Simulation summary

* zirconium dioxide (ZrO<sub>2</sub>) in P4<sub>2</sub>/nmc, (001) in-plane biaxial strain of -2%: GW (G₀W₀@PBE) calculated band gap 5.67 eV; vs lab value: unstrained ZrO2 (tetragonal, P42/nmc): band gap 5.8 eV
* Hf<sub>3</sub>Si<sub>3</sub>N<sub>8</sub> in P31c: MS2 calculated band gap 2.54 eV
* CaGeMoO6 in P312: rVV10 calculated band gap 1.74 eV
* potassium silver tantalum oxide (KAgTa<sub>2</sub>O<sub>6</sub>) in R32: HSE06@PBE calculated band gap 3.97 eV
* ordered Cs<sub>0.5</sub>K<sub>0.5</sub>F in P4/mmm: HSE06@PBE calculated band gap 6.92 eV
* Ga2AsBr in R3m, +1% biaxial strain parallel to (0001): r2SCAN calculated band gap 1.35 eV
* lithium manganese cobalt oxide (Li<sub>4</sub>MnCo<sub>3</sub>O<sub>8</sub>) in R-3m, (0001) in-plane biaxial strain of -1%: PBEsol calculated band gap 0.00 eV
* ordered ZnS<sub>0.5</sub>Te<sub>0.5</sub> in P3m1: GW (G₀W₀@PBEsol) calculated band gap 1.11 eV; vs lab value: ZnS0.5Te0.5 (alloy): band gap 2.36 eV
* ordered Ga<sub>0.75</sub>Al<sub>0.25</sub>N in P3m1, (10-10) in-plane biaxial strain of -0.5%: GW (G₀W₀@PBE) calculated band gap 3.66 eV; vs lab value: Ga0.75Al0.25N (alloy, amorphous): optical gap 4.1 eV (film, from transmission cutoff near 300 nm, UV-visible transmission)
* Mn3Sn in P63/mmc, +0.8% biaxial strain in the (0001) plane: PBEsol calculated band gap 0.00 eV
* Cu2NF in P-4m2, -2.4% biaxial strain in the (001) plane, other dimensions held: PBEsol calculated band gap 0.00 eV
* GeSi5C6 in P3m1, on the lattice of SnSi5C6: HSE06@PBE calculated band gap 2.61 eV
* GST124 (GeSb<sub>2</sub>Te<sub>4</sub>), two-dimensional (2D) nanosheet: PBEsol calculated band gap 0.34 eV
* LaYPt4Ga4 in P4mm, +2% biaxial strain in the (001) plane: PBEsol calculated band gap 0.00 eV
* barium hafnium lead oxide (Ba<sub>2</sub>HfPbO<sub>6</sub>) in P4/mmm: HSE06 calculated band gap 1.59 eV
* Ti<sub>2</sub>HfCN<sub>2</sub> in P3m1, (0001) in-plane biaxial strain of -1.2%: PBE calculated band gap 0.00 eV
* Ba2ZrSnO6 in P4/mmm: PBE0 calculated band gap 5.79 eV; vs lab value: BaZr0.5Sn0.5O3 (alloy, Pm-3m): band gap 4.2 eV (UV-vis diffuse reflectance at room temperature)
* HfTiO4 in I-4m2, +2% biaxial strain in the (001) plane: GW (G₀W₀@PBE) calculated band gap 3.76 eV; vs lab value: HfTiO4 (orthorhombic, Pbcn): optical gap 3.42 eV (nanostructure, nanocrystalline sputtered film, allowed indirect transition, optical transmission)
* tantalum niobium carbide (TaNb<sub>5</sub>C<sub>6</sub>) in P-6, (0001) in-plane biaxial strain of -1%: PBEsol calculated band gap 0.00 eV
* CdMnSeTe in R3m, nonmagnetic calculation: PBE calculated band gap 0.00 eV
* lead zinc sulfide (PbZnS<sub>2</sub>) in R-3m: LAK calculated band gap 0.89 eV
* alpha-HAlO<sub>2</sub>: PBE calculated band gap 5.73 eV
* MoSSe in P63mc, +0.8% uniaxial strain along [1-100]: HSE06@PBE calculated band gap 1.11 eV; vs lab value: MoSSe (P3m1): optical gap 1.78 eV (film, 1 layer, 0 K, photoluminescence of the neutral exciton)
* γ-indium monoselenide, at p = 4.5 GPa: GW (G₀W₀@PBE) calculated band gap 1.20 eV; vs lab value: InSe (rhombohedral, R3m) at ambient pressure: band gap 1.32 eV (indirect)
* LiFe<sub>6</sub>Ge<sub>3</sub>Si in R3m: revTPSS calculated band gap 0.00 eV
* NaInClI in R3m, at p = 2 GPa: AM05 calculated band gap 2.15 eV
* ordered W<sub>0.25</sub>Mo<sub>0.75</sub>S<sub>2</sub> in P-6m2: r2SCAN (remark: doubtful: the k-points may have missed a band edge, or a crossing of bands) calculated band gap 0.88 eV
* ordered AlAs<sub>0.5</sub>Sb<sub>0.5</sub> in P-4m2, (001) in-plane biaxial strain of +3%: PBEsol0 calculated band gap 1.77 eV
* Hf<sub>2</sub>CN in Pmmn, (100) in-plane biaxial strain of -2.4%, no out-of-plane cell relaxation: PBE calculated band gap 0.00 eV
* Al3P2As in Imm2, +1.6% biaxial strain in the (001) plane: HSE06@PBE calculated band gap 2.00 eV
* GeCN<sub>2</sub>O in P2<sub>1</sub>, under +2.25% shear between [100] and [010]: HSE06@PBE calculated band gap 5.39 eV
* HfZrN2 in P4/mmm, at 9 GPa: RPBE calculated band gap 0.00 eV